Within DFT-PBEsol, ordered MnGa0.5Al0.5Sn (space group P4mm) is found to have a V/N of 16.9 Å^3/atom.
Ba3Sc2O5F2 (space group I4/mmm) was studied in DFT-PBEsol, where its V/N equals 15.7 Å^3/atom.
ordered Sc0.25Ga0.25Al0.5N (space group P3m1) was studied in DFT-PBEsol, where its V/N equals 11.6 Å^3/atom.
Within DFT-PBE, InAlO3 (space group Cm) (+1% (010) biaxial strain) is found to have a V/N of 11.8 Å^3/atom.
ordered Sn0.25Ge0.375Si0.375 (space group Cm) was studied in DFT-PBE, where its V/N equals 25.3 Å^3/atom.
Within CHGNet 0.3.0 (machine-learned potential), MoWO6 (space group P4mm) (-1.2% biaxial strain in the (110) plane) is found to have a V/N of 14.2 Å^3/atom.
Within WC, AuInSn2 (space group P-6m2) is found to have a V/N of 25.4 Å^3/atom.
Within DFT-PBEsol, ordered Hf0.75Zr0.25O2 (space group I-42m) (uniaxial strain ∥ [001]: +2%) is found to have a V/N of 11.1 Å^3/atom.
SnMoS2Se2 (space group P3m1) was studied in PBE+D3(BJ), where its V/N equals 20.7 Å^3/atom.
WVN2 (space group P3m1) was studied in DFT-PBE, where its V/N equals 9.5 Å^3/atom.
In experiments on AuGa2 (Fm-3m), the volume is 18.57 Å³/atom (diffraction). Within revPBE+D3(BJ), AuGa2 (space group Fm-3m) is found to have a V/N of 18.8 Å^3/atom.
CoFe2 (space group Fmmm) (-1% (001) biaxial strain) was studied in DFT-PBE, where its V/N equals 11.4 Å^3/atom.